ZnGaGeN$_3$ (C222) was studied in HISS, where its theoretical band gap by HISS equals 3.56 eV and its theoretical excess of the least direct gap over the band gap by HISS equals 0.00 eV. In the lab, ZnGaGeN3 (alloy, P63mc) shows a band gap of 3.03 eV (diffuse reflectance).